First-principles data

Calculations on ordered AgIn₀.₅Ga₀.₅Te₂ in C2 with DFT (PBE) (remark: doubtful: the gap is so narrow that the bands may be crossed or inverted) yield a theoretical bandgap energy of 0.13 eV. Experimentally, AgIn0.5Ga0.5Te2 (alloy, I-42d) has a band gap of 1.14 eV (film, optical absorption).